Simulation summary

Compound & Space group & Case & Theory & Result & experiment \\
\hline
orthorhombic BaAuGa & Pnma, #62 & - & PBEsol & atomic volume 24.7 Å3/atom & - \\
SnPbBiSbO4Cl2 & Cm & 2 + 2 superlattice & PBE0@PBE & calculated E_gap 3.24 eV & - \\
orthorhombic ordered InBr0.5Cl0.5 & Pmmn, #59 & 2/2 superlattice & PET-OMat-S (machine-learned potential) & atomic volume 35.7 Å3/atom & - \\
tetragonal TiFe2Ga & P4/mmm, #123 & - & PET-OMat-S (machine-learned potential) & atomic volume 12.5 Å3/atom & TiFe2Ga (Fm-3m): volume 12.54 Å³/atom (diffraction) \\
tetragonal RbAuC2 & P42/mmc, #131 & - & PBEsol & formation energy from the elements 0.27 eV/atom & - \\
rhombohedral Nb3Ta2Mo2 & R-3m, #166 & - & HISS & DOS near EF (about ±0.4 eV) 0.719 states/eV per atom & - \\
HfCu & P4/nmm & - & rSCAN & formation energy from the elements -0.16 eV/atom & - \\
tetragonal Zr4CN2 & I-4m2, #119 & - & PBEsol & DOS near EF (about ±0.4 eV) 0.516 states/eV per atom & - \\